DFT results

[GW (G0W0@r²SCAN)] Ga2Se2Te (space group I41md), Sc substituting for Ga, 1 in 12: calculated largest spacing between adjacent energy levels near the Fermi level = 2.954 eV, calculated gap between the highest occupied and lowest unoccupied levels = 2.954 eV
[r2SCAN] CaScAuTe3 (space group P2_1/m): calculated largest spacing between adjacent energy levels near the Fermi level = 0.218 eV, calculated gap between the highest occupied and lowest unoccupied levels = 0.218 eV
[r²SCAN+rVV10] MgHg3ZnTe5 (space group Cm), neutral Hg vacancy (site 1 of 3), 30-atom cell: calculated largest spacing between adjacent energy levels near the Fermi level = 0.445 eV, calculated gap between the highest occupied and lowest unoccupied levels = 0.000 eV
[PBEsol] La3AgO6 (space group P2/m), Se substituting for O (next to 4 La), 8.33% Se: calculated largest spacing between adjacent energy levels near the Fermi level = 1.876 eV, calculated gap between the highest occupied and lowest unoccupied levels = 0.153 eV
[PBE0] zircon-type yttrium orthovanadate, Y-site Dy, 1 in 6 (remark: doubtful): calculated largest spacing between adjacent energy levels near the Fermi level = 5.083 eV [experiment: undoped YVO4 (zircon, I41/amd): band gap = 3.8 eV (single crystal, optical absorption and reflectance)]
[vdW-DF3-opt2] rock-salt strontium oxide (space group Fm-3m): calculated largest spacing between adjacent energy levels near the Fermi level = 3.257 eV, calculated gap between the highest occupied and lowest unoccupied levels = 3.257 eV [experiment: band gap = 6.0 eV (NaCl type, approximate)]
[DSH] CdHgC4N4Se4 (space group P1), Se-site Bi, 1 in 8: calculated largest spacing between adjacent energy levels near the Fermi level = 2.809 eV, calculated gap between the highest occupied and lowest unoccupied levels = 2.809 eV, total spin magnetic moment of the cell = 1 μ_B, maximum spin magnetic moment on a single atom = 0.459 μ_B
[HISS] Bi3InO6 (space group R-3): calculated largest spacing between adjacent energy levels near the Fermi level = 3.979 eV, calculated gap between the highest occupied and lowest unoccupied levels = 3.979 eV
[HSE06] RbAuI4O12 (space group C2), I-site Mo (site 1 of 2), 1 in 8: calculated largest spacing between adjacent energy levels near the Fermi level = 1.926 eV, calculated gap between the highest occupied and lowest unoccupied levels = 1.510 eV, total spin magnetic moment of the cell = 1 μ_B, maximum spin magnetic moment on a single atom = 0.486 μ_B [experiment: undoped RbAuI4O12 (C2): band gap = 2.5 eV]
[MS-PBEl] PbSnS2 (space group R-3m), Sn-site In, 1 in 7: calculated largest spacing between adjacent energy levels near the Fermi level = 0.236 eV, calculated gap between the highest occupied and lowest unoccupied levels = 0.000 eV [experiment: undoped PbSnS2 (Pnma): optical gap = 1.05 eV]
[PBEsol+D3(BJ)] Ba2AgO6I (space group R-3), I-site Se, 1 in 4: calculated largest spacing between adjacent energy levels near the Fermi level = 0.427 eV, calculated gap between the highest occupied and lowest unoccupied levels = 0.000 eV
[HSE06] chalcopyrite CuBSe2, Cu-site Ir, 1 in 8 (remark: doubtful): calculated largest spacing between adjacent energy levels near the Fermi level = 0.934 eV
[HSE06] wurtzite-stannite Cu2HgSiS4, Hg-site Zn, 1 in 4: calculated largest spacing between adjacent energy levels near the Fermi level = 1.852 eV, calculated gap between the highest occupied and lowest unoccupied levels = 1.852 eV
[HSE06] CoCNO2H5Cl2 (space group C2/c), neutral vacant O site, 48-atom cell (remark: doubtful): calculated largest spacing between adjacent energy levels near the Fermi level = 3.580 eV, calculated gap between the highest occupied and lowest unoccupied levels = 3.580 eV
[DSH] Ta2Cr2O11 (space group R-3m), O-site H (site 3 of 3), 1 in 22 (remark: doubtful): calculated largest spacing between adjacent energy levels near the Fermi level = 3.334 eV
[r2SCAN] K3AlO3 (space group C2/m), neutral vacant O site (3-fold site), 28-atom cell: calculated largest spacing between adjacent energy levels near the Fermi level = 2.088 eV, calculated gap between the highest occupied and lowest unoccupied levels = 2.088 eV